Benchmark for K3Zn(NO3)Cl4 (Pnma)

Volume
- calculated, r2SCAN+rVV10: 21.45 Å³/atom
- calculated, r²SCAN: 22.37 Å³/atom
- experiment: 22.64 Å³/atom (293 K, diffraction)